Simulation summary

According to r²SCAN, SrZnSb2 (Pnma) has an average volume per atom of 28.2 Å^3/atom. Measurements on SrZnSb2 (Pnma) find a volume of 28.08 Å³/atom (diffraction).
According to GGA-PBEsol, Th2Pb2IBr11 (P1) has an average volume per atom of 36.7 Å^3/atom.